DFT results

* orthorhombic V3Al (No. 63): r²SCAN density 5.451 g/cm³, mean distance to the nearest neighbour 2.568 Å, lattice constant a 5.847 Å, lattice constant b 8.787 Å, lattice constant c 4.265 Å, shortest distance from V to another atom 2.564 Å
* rhombohedral GaAl4P4Bi (No. 160): r²SCAN density 3.790 g/cm³, mean distance to the nearest neighbour 2.396 Å, lattice constant a 3.972 Å, lattice constant c 49.11 Å, mean distance from the Bi site to its 4 nearest neighbours 2.634 Å
* orthorhombic PtCo3Al (No. 44): PBEsol density 11.07 g/cm³, mean distance to the nearest neighbour 2.437 Å, lattice constant a 2.682 Å, lattice constant b 3.337 Å, lattice constant c 13.37 Å, mean distance from the Co site to its 12 nearest neighbours 2.542 Å
* Mo2WAl (P4/mmm): r²SCAN density 10.78 g/cm³, mean distance to the nearest neighbour 2.720 Å, lattice constant a 3.274 Å, lattice constant c 5.784 Å, mean distance from the Mo site to its 14 nearest neighbours 2.909 Å
* orthorhombic AuAgSn4 (No. 74): r²SCAN density 8.507 g/cm³, mean distance to the nearest neighbour 2.872 Å, lattice constant a 8.997 Å, lattice constant b 13.39 Å, lattice constant c 10.10 Å
* hexagonal MnTe2 (No. 186): r2SCAN+rVV10 density 6.417 g/cm³, mean distance to the nearest neighbour 2.712 Å, lattice constant a 3.889 Å, lattice constant c 12.26 Å, mean distance from the Mn site to its 6 nearest neighbours 2.713 Å [expt.: MnTe2 (Pa-3): density = 6.15 g/cm³ (from lattice constant)]
* KOH (R3m): PBEsol density 2.128 g/cm³, mean distance to the nearest neighbour 1.493 Å, lattice constant a 4.242 Å, mean distance from the K site to its 6 nearest neighbours 2.625 Å [expt.: KOH (α, P21/m): density = 2.12 g/cm³ (298 K)]
* rhombohedral Ru2Co4Ni (No. 160): PBEsol density 10.35 g/cm³, mean distance to the nearest neighbour 2.466 Å, lattice constant a 2.545 Å, lattice constant c 42.61 Å, mean distance from the Ni site to its 12 nearest neighbours 2.531 Å
* monoclinic SrCoNiP2 (No. 5): r²SCAN density 5.330 g/cm³, mean distance to the nearest neighbour 2.400 Å, lattice constant a 5.420 Å, lattice constant b 16.14 Å, lattice constant c 6.318 Å, β of the conventional cell 115.4 °
* C9H7N3OTe (P-1): HSE06+D3 density 2.098 g/cm³, mean distance to the nearest neighbour 1.194 Å, lattice constant a 6.629 Å, lattice constant b 8.941 Å, lattice constant c 9.092 Å, mean distance from the Te site to its 2 nearest neighbours 2.104 Å
* orthorhombic LaRuIrAsP (No. 21): r²SCAN density 9.516 g/cm³, mean distance to the nearest neighbour 2.532 Å, lattice constant a 5.700 Å, lattice constant b 11.54 Å, lattice constant c 5.710 Å
* cubic Au3Sn (No. 225): PBEsol density 15.75 g/cm³, mean distance to the nearest neighbour 2.896 Å, lattice constant a 6.688 Å, mean distance from the Au site to its 8 nearest neighbours 2.896 Å
* tetragonal TiGeSe (No. 129): r²SCAN density 6.461 g/cm³, mean distance to the nearest neighbour 2.652 Å, lattice constant a 3.601 Å, lattice constant c 7.906 Å, mean distance from the Ti site to its 9 nearest neighbours 2.739 Å
* rhombohedral Zn6Sn (No. 166): r²SCAN density 7.125 g/cm³, mean distance to the nearest neighbour 2.608 Å, lattice constant a 4.198 Å, lattice constant c 23.40 Å, mean distance from the Zn site to its 14 nearest neighbours 3.025 Å
* tetragonal TiTa5Al2 (No. 115): r²SCAN density 12.12 g/cm³, mean distance to the nearest neighbour 2.645 Å, lattice constant a 5.184 Å, lattice constant c 5.130 Å, mean distance from the Ta site to its 14 nearest neighbours 3.000 Å
* rhombohedral In4B3N2As5 (No. 160): r²SCAN density 6.031 g/cm³, mean distance to the nearest neighbour 2.224 Å, lattice constant a 3.146 Å, lattice constant c 86.20 Å, mean distance from the B site to its first shell of neighbours 1.902 Å
* trigonal Ti6PdSn (No. 143): r²SCAN density 6.289 g/cm³, mean distance to the nearest neighbour 2.619 Å, lattice constant a 7.269 Å, lattice constant c 8.868 Å
* rhombohedral SnTe2 (No. 166): r2SCAN+D3(BJ) density 6.497 g/cm³, mean distance to the nearest neighbour 2.966 Å, lattice constant a 4.156 Å, lattice constant c 19.16 Å, mean distance from the Te site to its 3 nearest neighbours 2.966 Å
* YMnCuSb2 (I-4m2): PBEsol (remark: not the ground state) density 7.235 g/cm³, mean distance to the nearest neighbour 2.736 Å, lattice constant a 3.994 Å, lattice constant c 12.98 Å, mean distance from the Sb site to its 5 nearest neighbours 2.714 Å
* ScGaB2O6 (R-3): HSE06 density 4.157 g/cm³, mean distance to the nearest neighbour 1.511 Å, lattice constant a 4.653 Å, lattice constant c 14.85 Å, mean distance from the Ga site to its 6 nearest neighbours 1.994 Å
* half-Heusler TiCoAs: PBEsol density 7.107 g/cm³, mean distance to the nearest neighbour 2.398 Å, lattice constant a 5.538 Å, mean distance from the As site to its 4 nearest neighbours 2.398 Å
* ScHfGa (P4/nmm): r²SCAN density 7.748 g/cm³, mean distance to the nearest neighbour 2.877 Å, lattice constant a 4.097 Å, lattice constant c 7.486 Å, mean distance from the Ga site to its 9 nearest neighbours 2.911 Å
* tetragonal Fe2Ru9Cu (No. 123): PBEsol density 11.78 g/cm³, mean distance to the nearest neighbour 2.585 Å, lattice constant a 3.705 Å, lattice constant c 11.14 Å, mean distance from the Ru site to its 12 nearest neighbours 2.622 Å
* rhombohedral ZnRhF6 (No. 148): PBEsol density 4.763 g/cm³, mean distance to the nearest neighbour 1.933 Å, lattice constant a 5.005 Å, lattice constant c 13.61 Å, mean distance from the Zn site to its 6 nearest neighbours 2.016 Å
* monoclinic Ni3Pd2Al (No. 12): r²SCAN density 9.259 g/cm³, mean distance to the nearest neighbour 2.501 Å, lattice constant a 6.972 Å, lattice constant b 4.230 Å, lattice constant c 5.073 Å, β of the conventional cell 94.36 °
* monoclinic ScC2 (No. 15): PBEsol density 3.419 g/cm³, mean distance to the nearest neighbour 1.599 Å, lattice constant a 5.774 Å, lattice constant b 3.777 Å, lattice constant c 6.323 Å, β of the conventional cell 103.6 °
* trigonal CsGeBiI6 (No. 162): HSE06 density 4.335 g/cm³, mean distance to the nearest neighbour 3.136 Å, lattice constant a 8.037 Å, lattice constant c 16.11 Å
* Sn2Pb3S2Se3 (R3m): r²SCAN density 7.013 g/cm³, mean distance to the nearest neighbour 2.986 Å, lattice constant a 4.266 Å, lattice constant c 52.29 Å, mean distance from the Pb site to its 6 nearest neighbours 3.035 Å
* tetragonal BaCuSeF (No. 129): PBEsol density 6.319 g/cm³, mean distance to the nearest neighbour 2.552 Å, lattice constant a 4.168 Å, lattice constant c 9.039 Å, mean distance from the Se site to its 4 nearest neighbours 2.501 Å [expt.: a = 4.239, c = 9.122 Å]
* orthorhombic Cu5RuAl6 (No. 65): r²SCAN density 6.205 g/cm³, mean distance to the nearest neighbour 2.527 Å, lattice constant a 4.177 Å, lattice constant b 12.64 Å, lattice constant c 5.885 Å, mean distance from the Cu site to its 8 nearest neighbours 2.563 Å
* Y3RuTl3Ge2 (P-62m): r²SCAN density 9.104 g/cm³, mean distance to the nearest neighbour 2.884 Å, lattice constant a 7.451 Å, lattice constant c 4.273 Å, mean distance from the Tl site to its 6 nearest neighbours 2.953 Å
* trigonal TaTi2O6 (No. 163): r²SCAN density 6.360 g/cm³, mean distance to the nearest neighbour 1.996 Å, lattice constant a 5.060 Å, lattice constant c 8.777 Å